Calculated properties

| formula | symmetry | case | theory | remark | result | experiment |
|---|---|---|---|---|---|---|
| Al2NiRu | Fm-3m, #225 | - | PBEsol | - | energy of formation -0.68 eV/atom | - |
| RuLaC2 | Amm2, #38 | - | PET-OMat-S (machine-learned potential) | - | shear modulus (Hill average) 35.43 GPa; Young's modulus (Hill average) 97.73 GPa; Poisson's ratio (Hill average) 0.379; longitudinal speed of sound in a polycrystal 5.041 km/s; transverse speed of sound in a polycrystal 2.223 km/s; elastic Debye temperature 301.0 K | - |
| NaGeAs | P63mc, #186 | - | PBEsol | without LO-TO splitting | top optical phonon 270 cm-1 | - |
| AlRuW | P3112, #151 | - | AM05+SOC | - | density of states within about 0.2 eV of the Fermi level 0.659 states/eV per atom | - |
| VInO4 | I41/amd, #141 | - | HSE06 | - | volume 12.2 Å³/atom | VInO4 (Cmcm): volume 13.53 Å³/atom (diffraction) |
| CsRbLi2Te2 | P4mm | - | optPBE-vdW | - | theoretical band gap 2.21 eV | - |
| 2H-WS2 | P63/mmc, #194 | +1.5% strain applied along the [11-20] axis | DD-r²SCANH | - | theoretical band gap 1.48 eV | unstrained WS2 (P63/mmc): band gap 1.32 eV (indirect, bulk) |
| TaVMg2N4 | P2/m, #10 | - | PBEsol | without LO-TO splitting | top optical phonon 694 cm-1 | - |
| Pb2CdS3 | Immm | +1.5% biaxial strain in the (001) plane | GLLB-SC | - | theoretical band gap 1.24 eV | - |
| SnRaO3 | Pm-3m, #221 | - | PBEsol | - | shear modulus (Hill average) 94.28 GPa; Young's modulus (Hill average) 232.7 GPa; elastic constant C11 263.5 GPa; elastic constant C12 86.75 GPa; elastic constant C44 98.46 GPa | - |
| zincite (ZnO) | - | biaxially strained by +0.8% in the (10-10) plane | AM05 | - | theoretical smallest direct gap 0.962 eV | unstrained ZnO (P63mc): band gap 3.44 eV (0 K) |
| AgRb5O2Te | P4/mmm, #123 | - | PBEsol | - | shear modulus (Hill average) 9.54 GPa; Young's modulus (Hill average) 24.95 GPa; elastic constant C11 39.09 GPa; elastic constant C12 8.41 GPa; elastic constant C13 13.72 GPa; elastic constant C33 47.05 GPa | - |
| Pt3YP | P4mm, #99 | - | HSEsol | - | elastic constant C33 357.2 GPa; elastic constant C44 76.84 GPa; Poisson's ratio (Hill average) 0.312; longitudinal speed of sound in a polycrystal 4.740 km/s; transverse speed of sound in a polycrystal 2.479 km/s; elastic Debye temperature 322.1 K | - |
| SnS | Pnma, #62 | -1.2% strain applied along the [001] axis | PBEsol | - | energy relative to the unstrained cell 0.366 meV/atom; uniaxial stress, positive in tension -0.343 GPa | - |
| scheelite-type LuAsO4 | - | - | RS-DDH+SOC | - | theoretical band gap 6.73 eV | - |
| RhNaS2 | P-3m1, #164 | - | SG4 | doubtful | static permittivity 13.8 | - |
| Fr2KScI6 | Fm-3m | - | PET-MAD-S 1.6 (machine-learned potential) | without LO-TO splitting | top optical phonon 197 cm-1 | - |
| In2PdF6 | Fm-3m, #225 | - | r²SCAN | - | volume 17.3 Å³/atom | - |
| ordered Zr0.5Hf0.5N | P-6m2, #187 | lattice parameters set to ZrMoN2 values | PBEsol | - | density of states within about 0.2 eV of the Fermi level 0.307 states/eV per atom; mean Fermi velocity 5.191 10⁵ m/s | - |
| CuPd2Pt | Cmmm, #65 | - | HSE06 | - | volume 14.3 Å³/atom | - |
| PoS2 | P-1, #2 | - | SCAN+rVV10 | - | volume 26.9 Å³/atom | - |
| TiCu4ZnAl2 | P4/mmm | - | MACE-MPA-0 (machine-learned potential) | without LO-TO splitting | top optical phonon 287 cm-1 | - |
| PbCuCs2F6 | Fm-3m, #225 | lattice parameters set to Cs2AgPbF6 values | r²SCAN | - | density of states within about 0.2 eV of the Fermi level 0.413 states/eV per atom; spin polarisation near the Fermi level -100 %; largest spin moment on one atom 0.757 μB | - |
| Ga2Sr | P6/mmm, #191 | lattice parameters set to LaGa2 values | PBEsol | - | density of states within about 0.2 eV of the Fermi level 0.602 states/eV per atom; mean Fermi velocity 4.331 10⁵ m/s; Drude plasma energy (mean over directions) 3.930 eV; Drude plasma energy (in the basal plane) 4.057 eV; Drude plasma energy (along c) 3.664 eV; resistivity times mean free path, ρλ (mean over directions) 17.41 10⁻¹⁶ Ω m² | - |